OFR2 run on Pb1 S4 Sn1 (space group P21/c) (remark: doubtful: the cell and its end members may not have kept one structure) finished: mixing energy relative to PbS2 and SnS2 in the Pa-3 structure = -1.428 meV atom⁻¹
DFT-LDA run on Cr1 Pb2 (space group P6222) (remark: not the ground state) finished: average DOS within approximately ±0.2 eV of the Fermi level = 0.614 states/eV per atom, spin polarization ratio near the Fermi energy = 1.29 %, largest atomic spin magnetic moment = 4.041 μ_B
GGA-PBEsol run on Ta2WMo (space group P4/mmm) finished: ΔH_f = -0.15 eV per atom
GGA-PBEsol run on Sr2AsI (space group R-3m), +3% uniaxial strain along [1-100], other dimensions held finished: lowest zone-centre optic mode frequency (negative when imaginary) = 50.48 1/cm
SevenNet-0 (machine-learned potential) run on Mo3 Ti5 (space group Cmmm) finished: mean atomic volume = 16.2 A^3/atom
WC run on wurtzite aluminum nitride (space group P63mc), -1.5% biaxial strain in the (11-20) plane finished: computed minimum direct energy gap = 4.269 eV [experimental value: unstrained AlN (wurtzite, P63mc): band gap = 6.2 eV (298 K)]
r²SCAN run on double perovskite NaLa2TaO6 finished: static dielectric constant = 26.4
AM05 run on Ta2 W3 Zr1 (space group P2/m) (remark: doubtful: it includes the strain energy of another functional's geometry) finished: ΔH_f = 0.07 eV per atom
r²SCAN run on Cd1 Cu2 Mg3 (space group P4/mmm) finished: ΔH_f = -0.08 eV per atom
GGA-PBEsol run on Cl2 Hg3 Te2 (space group I213) finished: computed minimum direct energy gap = 1.949 eV [experimental value: smallest direct gap = 2.82 eV (295 K, absorption edge)]
HSE03 run on SrNi (space group P63/mmc) finished: bulk modulus K = 41 GPa
HSE run on monoclinic Cu2SiS3 (space group Cc), +3.6% shear strain between [010] and [100] finished: lowest zone-centre optic mode frequency (negative when imaginary) = 63.59 1/cm
r2SCAN+rVV10 run on S2 Se1 Te1 W2 (space group Cm), +1% uniaxial strain along [001] finished: longest center-to-vertex distance in the W coordination polyhedron = 2.715 Å, strain averaged over the two transverse directions = -0.211 %
PET-OMAD-S (machine-learned potential) run on Hf2 Mg2 Zr1 (space group I4/mmm) finished: Hill shear modulus = 31.35 GPa, aggregate Young's modulus Y (VRH) = 81.58 GPa, c11 = 128.8 GPa, c12 = 20.47 GPa, c13 = 58.18 GPa, c33 = 84.75 GPa
DFT-LDA run on Cd1 Cl6 Na2 Pb1 (space group R3), +1.5% uniaxial strain along [1-100] finished: computed minimum direct energy gap = 3.482 eV
LAK run on Ir1 V3 (space group Fm-3m) finished: average DOS within approximately ±0.2 eV of the Fermi level = 0.609 states/eV per atom, Fermi-surface average of v_F = 2.613 10⁵ m/s
GGA-PBEsol run on Ba1 Mn2 Sn2 (space group I4/mmm), +0.75% shear strain between [100] and [001] finished: average DOS within approximately ±0.2 eV of the Fermi level = 0.393 states/eV per atom, largest atomic spin magnetic moment = 3.598 μ_B
PET-OMat-S (machine-learned potential) run on Ir1 Ni1 Pb4 (space group P4/mmm) finished: Hill shear modulus = 13.40 GPa, aggregate Young's modulus Y (VRH) = 37.60 GPa, c11 = 82.18 GPa, c12 = 68.93 GPa, c13 = 41.95 GPa, c33 = 113.0 GPa
r²SCAN run on Ag2CdGeS4 (space group I-42m) finished: mean atomic volume = 23.0 A^3/atom
GGA-PBEsol run on As1 Cs1 Zn1 (space group P63/mmc) finished: CBM effective mass = 0.04 m₀
r²SCAN run on Ba1 I1 O6 Rb1 Sr1 (space group R3), on the lattice of CsBaSrO6I finished: lowest zone-centre optic mode frequency (negative when imaginary) = 71.48 1/cm, ε_∞ (isotropic average) = 2.957, long-wavelength refractive index n_∞ averaged over polarisation directions = 1.720, birefringence Δn (n_e − n_o) = -0.064
GGA-PBEsol run on Ge3 Se1 Te2 (space group P3m1), +1.2% biaxial strain in the (0001) plane finished: energy relative to the unstrained structure = 2.282 meV atom⁻¹, mean in-plane stress (negative in compression) = 1.218 GPa
HSE run on Mg1 Pb4 Se5 (space group C2/m) finished: computed minimum direct energy gap = 1.315 eV
r²SCAN run on Cs1 K1 Na1 Sb1 (space group P-3m1), -4.5% uniaxial strain along [11-20], other dimensions held (remark: without LO-TO splitting) finished: highest Γ-point phonon frequency = 169 1/cm